Computed values

hexagonal tungsten(VI) oxide (P6/mmm), under uniaxial strain of +0.8% in the [0001] direction
functional: PBEsol
calculated electronic band gap: 0.6 eV
experiment: WO3 (hexagonal, P6/mmm): optical gap 3.17 eV (nanostructure, hydrothermal nanosheet film grown with 20% ethanol, UV-Vis Tauc plot)

NaLaZr2O6 (Cm)
functional: r²SCAN
hole conductivity effective mass (directional harmonic mean): 1.445 m0

LaPt2Si2 (I4/mmm)
functional: PBE
cell volume per atom: 19 Å3/atom

PbSbAsO6 (P312), under biaxial strain of +2% in the (0001) plane, other dimensions fixed
functional: LDA
calculated direct band gap: 2.034 eV

RbLi7Co2O6 (C2/m)
functional: r²SCAN
net spin moment: 0.0 μB/atom

MgCdZn4O6 (Cm)
functional: mBJ
hole conductivity effective mass (directional harmonic mean): 1.155 m0

In3AlP3As (P3m1)
functional: GFN1-xTB (tight binding)
cell volume per atom: 25 Å3/atom

Ba2MnFeO6 (P4/mmm), (001) plane strained biaxially by +2%
functional: r²SCAN
N(E) within ~0.2 eV of EF: 0.120 states/eV per atom
DOS spin polarization near EF: 71.05 %
maximum atom-resolved spin moment: 3.120 Bohr magnetons

HgZn5Se6 (Pm), +2% biaxial strain in the (001) plane
functional: PBEsol
hole conductivity effective mass (directional harmonic mean): 0.189 m0
ΔE vs. the undeformed cell: 6.381 meV per atom
mean in-plane normal stress in the tension-positive convention: 2.248 GPa

LaFe4P12 (Im-3), (001) plane strained biaxially by +1%
functional: MACE-MPA-0 (machine-learned potential)
cell volume per atom: 14 Å3/atom
experiment: unstrained LaFe4P12 (Im-3): volume 14.13 Å³/atom (diffraction)

VPtSe4 (P2/m), P = 1 GPa
functional: PBE+D3(BJ)
net spin moment: 0.2 μB/atom

WMoSe4, atomically thin sheet
functional: LDA
E_vac − E_CBM: 3.9 eV

Sr4MnOsO8 (Cmmm)
functional: PBE+U
formation enthalpy: -2.6 eV per atom

HgSnSe3 (P3m1)
functional: LDA
cell volume per atom: 24 Å3/atom

LiAgClBr (P4/mmm), (100) plane strained biaxially by -2.4%
functional: PBE+D3
ΔE vs. the undeformed cell: 4.647 meV per atom
mean in-plane normal stress in the tension-positive convention: -1.490 GPa

Hf5SiN8 (I-4)
functional: PBE
unit-cell parameter a: 7.435 Å
lattice constant c: 6.652 Å
volumetric mass density: 9.326 g/cm³
avg. NN distance rNN: 1.931 Å